Calculated properties

With r²SCAN, we obtain for CoZr₂ (space group I4/mcm) an enthalpy of formation of -0.2 eV atom⁻¹. When it is measured, the formation enthalpy is -79.3 kJ/mol, or -0.274 eV per atom (by direct synthesis calorimetry). Calculations on GaTlSe₂ (space group I4/mcm) with a Pourbaix diagram (r2SCAN+rVV10, with tabulated energies of ions and oxides) yield a worst-case fractional loss of atoms except O and H by dissolution or volatilisation at pH 1 for potentials from −0.7 to 0.7 V of 100 %, a volume ratio of oxygen-containing solid products to the parent phase at its least stable potential between −0.7 and 0.7 V at pH 1 of 0.0 and a highest energy above the Pourbaix hull at pH 1 for potentials from −0.7 to 0.7 V of 0.77 eV atom⁻¹.